According to r2SCAN+rVV10, a (001)-oriented surface of tetragonal BiOI [P4/nmm, tetragonal] has an electron affinity (semilocal DFT) of 4.54 eV and a semilocal ionisation potential IP = E_vac − EV of 6.54 eV.
At the r2SCAN+rVV10 level, a (001)-oriented surface of ordered ZnPSe0.5S2.5 [P-1, triclinic] shows an electron affinity (semilocal DFT) of 3.64 eV and a semilocal ionisation potential IP = E_vac − EV of 6.10 eV.
According to r2SCAN+rVV10, a (0001)-oriented surface of AsI3 [R-3, rhombohedral] has an electron affinity (semilocal DFT) of 3.86 eV and a semilocal ionisation potential IP = E_vac − EV of 6.16 eV.
According to r2SCAN+rVV10, a (001)-oriented surface of Sb2Te5O16F8 [P1, triclinic] has an electron affinity (semilocal DFT) of 7.49 eV and a semilocal ionisation potential IP = E_vac − EV of 9.95 eV.
At the r2SCAN+rVV10 level, the (0001) surface of MgIn2Se4 [R-3m] shows an electron affinity (semilocal DFT) of 4.68 eV and a semilocal ionisation potential IP = E_vac − EV of 5.64 eV.
According to r2SCAN+rVV10, a (010)-oriented surface of Cu3TaTeSe2S [Cm, monoclinic] has an electron affinity (semilocal DFT) of 3.09 eV and a semilocal ionisation potential IP = E_vac − EV of 4.64 eV.
According to r2SCAN+rVV10, a (110)-oriented surface of US2O9 [P-1, triclinic] has an electron affinity (semilocal DFT) of 6.24 eV and a semilocal ionisation potential IP = E_vac − EV of 9.01 eV.
According to r2SCAN+rVV10, a (100)-oriented surface of LaWO4Cl [Pnma, orthorhombic] has an electron affinity (semilocal DFT) of 5.20 eV and a semilocal ionisation potential IP = E_vac − EV of 9.02 eV.
At the r2SCAN+rVV10 level, a (100)-oriented surface of TaOI2 [C2/m, monoclinic] shows an electron affinity (semilocal DFT) of 4.02 eV and a semilocal ionisation potential IP = E_vac − EV of 5.12 eV.
According to r2SCAN+rVV10, a (10-10)-oriented surface of HgTe [P3221, trigonal] has an electron affinity (semilocal DFT) of 4.20 eV and a semilocal ionisation potential IP = E_vac − EV of 4.97 eV. In experiments on HgTe (F-43m), the electron affinity is 5.5 eV and the ionisation energy is 5.5 eV (photoelectric threshold).
According to r2SCAN+rVV10, a (0001)-oriented surface of AlAsO3 [R-3, rhombohedral] has an electron affinity (semilocal DFT) of 1.74 eV and a semilocal ionisation potential IP = E_vac − EV of 5.94 eV.
According to r2SCAN+rVV10, a (0001)-oriented surface of 3R-GaSe has an electron affinity (semilocal DFT) of 3.80 eV and a semilocal ionisation potential IP = E_vac − EV of 5.11 eV. Measurements on GaSe (P-6m2) find an ionisation energy of 5.4 eV (ultraviolet photoemission in ultrahigh vacuum). Measurements on GaSe (phase not stated) find an electron affinity of 3.35 eV.
According to r2SCAN+rVV10, a (11-26)-oriented surface of Cu2ZrBr6 [R-3, rhombohedral] has an electron affinity (semilocal DFT) of 4.60 eV and a semilocal ionisation potential IP = E_vac − EV of 6.07 eV.
At the r2SCAN+rVV10 level, a (10-10)-oriented surface of hexagonal InGaO3 [P63/mmc, hexagonal] shows an electron affinity (semilocal DFT) of 4.38 eV and a semilocal ionisation potential IP = E_vac − EV of 6.61 eV.
According to r2SCAN+rVV10, the (100) surface of CuGaSiSe4 [I-4] has an electron affinity (semilocal DFT) of 4.11 eV and a semilocal ionisation potential IP = E_vac − EV of 6.04 eV.
At the r2SCAN+rVV10 level, the (0001) surface of Tl2O [R-3m] shows an electron affinity (semilocal DFT) of 4.11 eV and a semilocal ionisation potential IP = E_vac − EV of 4.80 eV.